Computed values

According to revPBE, ZrZn2Ga [P4/mmm] has a DOS within ~0.2 eV of E_F of 0.327 states/eV per atom and a mean magnitude of the group velocity on the Fermi surface of 6.122 10⁵ m/s. At the AM05 level, Ca3Pb [Pm-3m] (+1.6% strain along the [001] axis, no transverse cell relaxation) (remark: doubtful) shows a DOS within ~0.2 eV of E_F of 0.302 states/eV per atom. According to r2SCAN+SOC, WMo [R-3m] (pressure: 9 GPa) has a computed bandgap of 0.00 eV. According to PET-MAD-S 1.6 (machine-learned potential), HfGeSi [Fdd2] has a V/N of 16.8 Å^3/atom. According to PBEsol, HfWO5 [C2] (under biaxial strain of +2.4% in the (100) plane) has a V/N of 12.6 Å^3/atom. As measured, unstrained WSe2 (P63/mmc) has a smallest direct gap of 1.62 eV (spectroscopic ellipsometry). According to r2SCAN0, 2H-WSe2 [P63/mmc] (+2% biaxial strain in the (0001) plane, other dimensions held) has a computed E_g (direct) of 2.679 eV. According to PBE, CaPbTi2O6 [P4/mmm] (remark: doubtful: it includes the strain energy of another functional's geometry) has a heat of formation of -2.67 eV atom⁻¹. When unstrained AlN (P63mc) is measured, the volume is 10.43 Å³/atom (diffraction). According to PBEsol, AlN (under biaxial strain of -0.8% in the (10-10) plane) has a V/N of 10.3 Å^3/atom.